DFT results

| compound | symmetry | case | method | remark | result | experimental value |
|---|---|---|---|---|---|---|
| Na₅SiP₃O₁₂ | R3̄, rhombohedral | - | PBEsol | - | crystal density 2.92 g/cm^3 | - |
| Hf₂ScSb | I4̄, tetragonal | - | r²SCAN | - | crystal density 9.59 g/cm^3; cohesive energy 5.35 eV per atom; total density of states (TDOS) at EF 0.79 per eV per atom | - |
| Ni₃Na₂S₄ | Fmmm, orthorhombic | - | r²SCAN, of the electrons alone, at long wavelengths | - | n 2.824; birefringence magnitude 0.447 | - |
| CaGa2Ge2O8 | P21/c | - | r²SCAN | - | E_f -2.18 eV per atom | - |
| InThLa₂ | P4/mmm, tetragonal | - | r²SCAN | - | magnetic moment per atom 0.00 μB/atom | - |
| W₄RbS₈ | P1̄, triclinic | - | r²SCAN+rVV10 | - | crystal density 5.89 g/cm^3; energy above the convex hull of competing phases 45 meV per atom; cohesive energy 5.44 eV per atom; total density of states (TDOS) at EF 0.11 per eV per atom | - |
| AlHgAu₇Cu₂O₂ | P3m1, trigonal | - | r²SCAN+rVV10 | - | magnetic moment per atom 0.00 μB/atom | - |
| NaLu2AgO4 | P-3m1 | - | r²SCAN | - | magnetic moment per atom 0.00 μB/atom | - |
| MgBa₂Si | P4/nmm, tetragonal | - | r²SCAN | - | crystal density 3.64 g/cm^3; cohesive energy 2.94 eV per atom | - |
| LaBa₂N₂Cl | P3̄m1, trigonal | - | r²SCAN+rVV10 | without LO-TO splitting | highest Γ-point phonon frequency 455 1/cm | - |
| Ag₂KPS₄ | I4̄2m, tetragonal | - | r²SCAN | - | electronic dielectric permittivity εel (r2SCAN meta-GGA) 5.47 | - |
| GeS₂ | Ibam, orthorhombic | - | r²SCAN+rVV10 | - | highest Γ-point phonon frequency without LO–TO splitting 455 1/cm; Raman shift of the most intense peak 392 1/cm; Raman efficiency of the most intense line above 50 cm⁻¹ 2006.0 10⁻⁹ per cm and steradian; total Raman dS/dΩ (non-LO modes with ω > 50 cm⁻¹) 3659.7 10⁻⁹ per cm and steradian; area of the strongest Raman peak normalized to the total area above 50 cm⁻¹ (LO phonons omitted) 55 % | - |
| CdHg₅Mg₂Li₂ | P4/mmm, tetragonal | - | r²SCAN, from the optical spectrum | - | intraband plasma frequency 7.54 eV | - |
| Rb2Cd2TeO6 | C2/m | - | r²SCAN | - | magnetic moment per atom 0.00 μB/atom | - |
| cubic Laves phase LuAl2 | Fd-3m | - | r²SCAN+rVV10 | - | E_f -0.55 eV per atom | - |
| BiAuTi₆ | Pm3̄, cubic | - | linear response in PBEsol | - | electron-phonon coupling strength 0.39 | - |
| TlGeIBr₂ | Cm, monoclinic | - | r²SCAN+rVV10 | - | average effective mass of the heavier carrier 0.19 m₀ | - |
| TlCa₂N | R3̄m, rhombohedral | - | r²SCAN | - | electrical resistivity at 300 K 144.9 μΩ·cm | - |
| Sr3SnTe4 | I4/mmm | gap: HSE06, wavelength: 589, thickness: 500 | r²SCAN with independent particles and HSE06's gap, at long wavelengths | - | independent-particle refractive index in the long-wavelength limit 3.02; long-wavelength birefringence in the independent-particle approximation 0.453 | - |
| BiTl₅O₄ | P2/m, monoclinic | - | optB86b-vdW | - | crystal density 10.23 g/cm^3; energy above the convex hull of competing phases 69 meV per atom | - |
| MgLiH₃ | Pna2₁, orthorhombic | - | r²SCAN | - | maximum thickness-extensional electromechanical coupling k_t² 1.2 %; highest longitudinal piezoelectric charge constant 4.3 pC/N; largest e33 over all crystal orientations 0.40 C/m2; maximum effective transverse piezoelectric coefficient e31,f 0.35 C/m2; maximum longitudinal piezoelectric voltage coefficient 28.0 mV m/N; largest ratio of the squared effective piezoelectric coefficient e31,f to the absolute permittivity 0.9 GPa | - |
| RbSbTe₂ | R3̄m, rhombohedral | temperature: 300 | self-consistent phonons (a learned potential corrected by PBEsol, on DFT's structure as the potential relaxed it when warm) | - | lowest static phonon frequency in the superlattice at 300 K (SCPH, PBEsol-corrected potential) 24 1/cm; static ω_min of the cell-doubling modes (SCPH, 300 K, PBEsol-corrected potential) 24 1/cm; lowest optical phonon frequency at Γ in the static limit at 300 K from SCPH with a PBEsol-corrected interatomic potential 54 1/cm; static frequency of the lowest zone-centre optic mode, provided it is polar, at 300 K from SCPH using a potential corrected to PBEsol 54 1/cm; anharmonicity metric σA (SCPH, T = 300 K, relaxed with an MLFF corrected to the PBEsol level) 0.31; SCPH volume V at T = 300 K using an interatomic potential corrected to PBEsol 36.97 Å³ per atom | - |
| AlBa₂KTe₄ | I4̄2m, tetragonal | - | r²SCAN | - | crystal density 4.80 g/cm^3; cohesive energy 3.67 eV per atom | - |
| Ti₂BaNa₂N₄ | I4₁/acd, tetragonal | - | r²SCAN | - | E_f -1.14 eV per atom | - |
| Ba₂O₂F₂ | C2/m, monoclinic | gap: HSE06, wavelength: 589, thickness: 500 | an independent-particle absorption spectrum (r²SCAN, shifted to HSE06's gap) | - | calculated absorption onset relative to the band gap 0.72 eV; polarization anisotropy of the absorption onset 0.16 eV; absorption coefficient at 589 nm 0.00 per μm; photovoltaic efficiency limit for an absorber thickness of 500 nm 0.0 %; real part of the complex refractive index at 589 nm 1.67; Δn(589 nm) 0.081 | - |
| RuZr₃CsSb₃ | P6₃/m, hexagonal | - | r²SCAN+rVV10 | the magnetic order is undecided | largest site-resolved magnetic moment 0.13 Bohr magnetons; magnetic polarization J 0.03 T; modulus of the electron spin polarization P(EF) 34 %; magnetic energy difference ΔE = E_other − EFM (lowest-energy other order) 0.0 meV per magnetic atom | - |
| Ag₂Sr₅O₈ | I4/mmm, tetragonal | - | HSE06 | - | calculated minimum vertical gap between the valence and conduction bands 2.34 eV | - |
| Pb₂CsBr₅ | Cmmm, orthorhombic | - | HSE06+D3 | - | E_f -1.21 eV per atom | - |
| LiSbS₂ | P2/c, monoclinic | - | r²SCAN | - | crystal density 3.61 g/cm^3; cohesive energy 3.24 eV per atom | - |
| AgNaF₄ | C2/m, monoclinic | - | r²SCAN | - | volume 13.5 Å³ per atom | AgNaF4 (I4/mcm): volume 13.50 Å³/atom (diffraction) |
| TlSeCl | P1 | - | r²SCAN+rVV10 | - | compression modulus 21 GPa | - |
| ThSiO4 | P21/c | - | r²SCAN | - | magnetic moment per atom 0.00 μB/atom | - |